Simulation summary

Formula & Symmetry & Case & Theory & Result & lab value \\
\hline
TaV & No. 221 & - & PET-OMAD-S (machine-learned potential) & shear modulus (Hill average) 25.06 GPa; Young's modulus (Hill average) 71.66 GPa; highest zone-centre vibration of the computed cell 237.9 cm⁻¹; energy of mixing from V and Ta in the Im-3m structure 16.88 meV/atom; Poisson's ratio (Hill average) 0.430; longitudinal speed of sound in a polycrystal 4.021 km/s & - \\
InAl2P2Sb & P3m1 & - & PET-OMAD-S (machine-learned potential) & shear modulus (Hill average) 27.01 GPa; Young's modulus (Hill average) 71.06 GPa; elastic constant C11 98.16 GPa; elastic constant C12 48.04 GPa; elastic constant C13 39.10 GPa; elastic constant C33 131.7 GPa & - \\
layered LiRhO$_2$ & - & uniaxial strain ∥ [11$\bar{2}$0]: -0.8% & PBEsol & shear modulus (Hill average) 51.13 GPa; Young's modulus (Hill average) 135.8 GPa; energy relative to the unstrained cell 0.353 meV/atom; uniaxial stress, positive in tension -1.403 GPa; Poisson's ratio (Hill average) 0.328 & - \\
MgZnO2 & P4/mmm & +1.5% shear strain between [001] and [100] & PBEsol & shear modulus (Hill average) 95.98 GPa; Young's modulus (Hill average) 243.1 GPa; energy relative to the unstrained cell 0.749 meV/atom; shear stress 1.669 GPa; Poisson's ratio (Hill average) 0.267 & - \\
Sr$_2$SeS & No. 123 & - & PBE & shear modulus (Hill average) 29.51 GPa; Young's modulus (Hill average) 72.51 GPa; highest zone-centre vibration of the computed cell 177.8 cm⁻¹; energy of mixing from SrS and SrSe in the Fm-3m structure 14.43 meV/atom; Poisson's ratio (Hill average) 0.229; longitudinal speed of sound in a polycrystal 4.564 km/s & - \\
TiSiO$_4$ & No. 216 & - & LAK & shear modulus (Hill average) 33.53 GPa; Young's modulus (Hill average) 92.24 GPa; Poisson's ratio (Hill average) 0.376; longitudinal speed of sound in a polycrystal 9.486 km/s; transverse speed of sound in a polycrystal 4.234 km/s & - \\
AgAlS2 & P3m1 & -0.75% uniaxial strain along [0001] & PBEsol & shear modulus (Hill average) 34.12 GPa; Young's modulus (Hill average) 90.86 GPa; elastic constant C11 134.1 GPa; elastic constant C12 53.99 GPa; elastic constant C13 62.11 GPa & - \\
In2PN & P-4m2 & - & PET-OMAD-S (machine-learned potential) & shear modulus (Hill average) 39.48 GPa; Young's modulus (Hill average) 103.5 GPa; highest zone-centre vibration of the computed cell 473.0 cm⁻¹; energy of mixing from InP and InN in the F-43m structure 131.9 meV/atom; Poisson's ratio (Hill average) 0.311; longitudinal speed of sound in a polycrystal 5.026 km/s & - \\
ordered Rb0.25K0.75F & Pm-3m & - & PET-OMAD-S (machine-learned potential) & shear modulus (Hill average) 16.48 GPa; Young's modulus (Hill average) 42.22 GPa; highest zone-centre vibration of the computed cell 222.2 cm⁻¹; energy of mixing from KF and RbF in the Fm-3m structure 10.27 meV/atom; Poisson's ratio (Hill average) 0.281; longitudinal speed of sound in a polycrystal 4.291 km/s & - \\
WVGeSi$_3$ & No. 99 & - & PET-OMat-S (machine-learned potential) & shear modulus (Hill average) 136.0 GPa; Young's modulus (Hill average) 325.6 GPa; elastic constant C11 295.7 GPa; elastic constant C12 149.9 GPa; elastic constant C13 89.08 GPa; elastic constant C33 363.8 GPa & - \\
Ba$_2$Mg$_4$Sb$_3$As & No. 8 & - & PET-OMAD-S (machine-learned potential) & shear modulus (Hill average) 25.10 GPa; Young's modulus (Hill average) 61.95 GPa; highest zone-centre vibration of the computed cell 263.7 cm⁻¹; energy of mixing from BaMg2Sb2 and BaMg2As2 in the P-3m1 structure 10.64 meV/atom; Poisson's ratio (Hill average) 0.234; longitudinal speed of sound in a polycrystal 4.030 km/s & - \\
rock-salt NaCl & Fm-3m & at 2 GPa & PET-OMAD-S (machine-learned potential) & shear modulus (Hill average) 18.27 GPa; Young's modulus (Hill average) 46.76 GPa; elastic constant C11 76.48 GPa; elastic constant C12 14.84 GPa; elastic constant C44 12.69 GPa; Poisson's ratio (Hill average) 0.280 & NaCl (Fm-3m) at ambient pressure: shear modulus = 15 GPa (300 K), Young's modulus = 40 GPa (polycrystal, hot forged), C11 = 48.7 GPa (single crystal, 298 K, adiabatic); NaCl (NaCl type, Fm-3m) at ambient pressure: C12 = 12.88 GPa (single crystal, 300 K, adiabatic); NaCl (rock salt, Fm-3m) at ambient pressure: Poisson's ratio = 0.254 (300 K, Hill average of measured single-crystal constants, ultrasonic pulse); NaCl (rocksalt, Fm-3m) at ambient pressure: C44 = 12.6 GPa (single crystal, adiabatic) \\
AgAl3 & P-6m2 & - & PET-OMAD-S (machine-learned potential) & shear modulus (Hill average) 24.85 GPa; Young's modulus (Hill average) 68.40 GPa; elastic constant C11 126.7 GPa; elastic constant C12 72.61 GPa; elastic constant C13 74.02 GPa; elastic constant C33 137.1 GPa & - \\
AlB2-type TaB$_2$ & - & - & PET-OMAD-S (machine-learned potential) & shear modulus (Hill average) 181.8 GPa; Young's modulus (Hill average) 444.9 GPa; elastic constant C11 521.3 GPa; elastic constant C12 123.1 GPa; elastic constant C13 190.3 GPa; elastic constant C33 372.4 GPa & shear modulus = 228 GPa (powder), Young's modulus = 550 GPa \\
PtAs2 & Pa-3 & - & PBEsol & shear modulus (Hill average) 92.19 GPa; Young's modulus (Hill average) 231.2 GPa; elastic constant C11 326.2 GPa; elastic constant C12 71.77 GPa; elastic constant C44 74.16 GPa & - \\
AlBPSb & No. 156 & - & PET-MAD-S 1.6 (machine-learned potential) & shear modulus (Hill average) 55.73 GPa; Young's modulus (Hill average) 137.6 GPa; elastic constant C11 171.2 GPa; elastic constant C12 50.09 GPa; elastic constant C13 29.66 GPa; elastic constant C33 217.5 GPa & - \\
K$_2$MgI$_4$ & No. 139 & - & PBE & shear modulus (Hill average) 5.31 GPa; Young's modulus (Hill average) 13.99 GPa; elastic constant C11 22.91 GPa; elastic constant C12 5.45 GPa; elastic constant C13 8.74 GPa & - \\
Ba$_2$TeS & No. 123 & - & PET-OMAD-S (machine-learned potential) & shear modulus (Hill average) 19.77 GPa; Young's modulus (Hill average) 50.31 GPa; highest zone-centre vibration of the computed cell 134.6 cm⁻¹; energy of mixing from BaS and BaTe in the Fm-3m structure 84.61 meV/atom; Poisson's ratio (Hill average) 0.273; longitudinal speed of sound in a polycrystal 3.615 km/s & - \\
InB$_3$P$_4$ & No. 121 & - & PET-OMAD-S (machine-learned potential) & shear modulus (Hill average) 83.87 GPa; Young's modulus (Hill average) 206.8 GPa; elastic constant C11 217.7 GPa; elastic constant C12 81.62 GPa; elastic constant C13 87.90 GPa; elastic constant C33 210.6 GPa & - \\
Li$_3$Ag & No. 221 & - & PET-OMAD-S (machine-learned potential) & shear modulus (Hill average) 10.80 GPa; Young's modulus (Hill average) 28.31 GPa; highest zone-centre vibration of the computed cell 394.2 cm⁻¹; Poisson's ratio (Hill average) 0.311; longitudinal speed of sound in a polycrystal 3.469 km/s; transverse speed of sound in a polycrystal 1.819 km/s & - \\
zinc-blende InP & F-43m & - & PBEsol & shear modulus (Hill average) 31.92 GPa; Young's modulus (Hill average) 82.46 GPa; elastic constant C11 93.02 GPa; elastic constant C12 52.41 GPa; elastic constant C44 43.23 GPa; Poisson's ratio (Hill average) 0.292 & shear modulus = 33 GPa, Young's modulus = 89 GPa, C11 = 102.2 GPa (zinc blende, 300 K), C12 = 57.6 GPa (cubic ZnS structure), C44 = 45.6 GPa (298 K), Poisson's ratio = 0.292 (isotropic average of measured elastic constants) \\
RhAl & No. 166 & - & PBEsol & shear modulus (Hill average) 112.0 GPa; Young's modulus (Hill average) 286.0 GPa; elastic constant C11 368.0 GPa; elastic constant C12 140.4 GPa; elastic constant C13 132.4 GPa; elastic constant C33 373.1 GPa & - \\
Al$_3$P$_2$As & No. 156 & - & GFN1-xTB (tight binding) & shear modulus (Hill average) 34.53 GPa; Young's modulus (Hill average) 88.83 GPa; elastic constant C11 123.6 GPa; elastic constant C12 46.45 GPa; elastic constant C13 38.03 GPa; elastic constant C33 131.4 GPa & - \\
Li$_4$Mg$_3$ZnAs$_4$ & No. 215 & - & PET-OMAD-S (machine-learned potential) & shear modulus (Hill average) 34.68 GPa; Young's modulus (Hill average) 83.25 GPa; highest zone-centre vibration of the computed cell 391.8 cm⁻¹; energy of mixing from LiZnAs and LiMgAs in the F-43m structure 11.08 meV/atom; Poisson's ratio (Hill average) 0.200; longitudinal speed of sound in a polycrystal 5.195 km/s & - \\